Simulation summary

Within DFT-PBEsol, ordered Sn0.5Si0.5C in P3m1 is found to have an E_f of 0.94 eV per atom.

Within HSE06@PBE, β-Ga2O3 in C2/m (-1.2% biaxial strain parallel to (001)) (remark: doubtful: the step to a band edge, which was taken from another method's bands, may not hold here) is found to have a computed E_g of 4.13 eV. Experiment gives unstrained Ga2O3 (C2/m) a band gap of 4.7 eV (approximate value).

PdPtS2 in Pmmm (Pmmm order with 33% unlike pairs) was studied in LAK (remark: doubtful: it includes the strain energy of another functional's geometry), where its E_f equals -0.61 eV per atom.

Within DFT-PBE, a two-dimensional crystal of WSeS is found to have a computed lowest direct bandgap of 1.656 eV.

PtIr2Al6 in Pmmm was studied in DFT-PBEsol, where its mean density of states in a window of roughly ±0.2 eV centred on E_F equals 0.396 states/eV per atom.

Within DFT (LDA), PbAg4SrO4 in C2 is found to have an electron effective mass of 0.74 m_e.

PbMgSSe in P3m1 (at the lattice parameters of MgCdSSe) was studied in DFT-PBEsol (remark: without LO-TO splitting), where its maximum zone-center phonon frequency (no LO-TO splitting) equals 402 cm-1.

CoAl2 in P4/mmm was studied in EAM (force field), where its Hill-averaged Poisson ratio equals 0.357, its polycrystalline P-wave velocity equals 6.104 km s⁻¹, its shear sound speed (polycrystalline) equals 2.879 km s⁻¹ and its θ_D from the mean sound velocity equals 375.8 K.

LiF (ε_[001] = +1.6%, uniaxial) was studied in DFT (LDA), where its electron effective mass equals 0.97 m_e.

A two-dimensional crystal of InSe was studied in HSE06@PBE, where its computed E_g equals 2.42 eV.

Co6ZrGe6 in P6/mmm (-1.6% biaxial strain parallel to (11-20)) was studied in DFT (LDA), where its cell volume per atom equals 12.2 Å³/atom. When unstrained Co6ZrGe6 (P6/mmm) is measured, the volume is 13.32 Å³/atom (diffraction).

InAl3Sb4 in Amm2 (+2% uniaxial strain along [001]) was studied in DFT-PBE, where its electron effective mass equals 0.05 m_e.

TaBiBa2O6 in R-3 was studied in MACE-MPA-0 (machine-learned potential), where its energy difference ΔE with respect to the Amm2 phase equals -86.35 meV per atom.

ZrSiC2 in P63mc was studied in DFT (r2SCAN), where its ε_s equals 17.7.

Within DFT-PBEsol, RhLaGe3 in I4mm is found to have a cell length a of 4.399 Å, a unit cell dimension c of 10.02 Å, a mass density of 7.875 g/cc and a mean NN distance of 2.570 Å. In the lab, it shows a = 4.42, c = 10.046 Å (300 K, neutron powder diffraction).

Ti2PSn in P63/mmc was studied in RPBE, where its mean density of states in a window of roughly ±0.2 eV centred on E_F equals 0.793 states/eV per atom.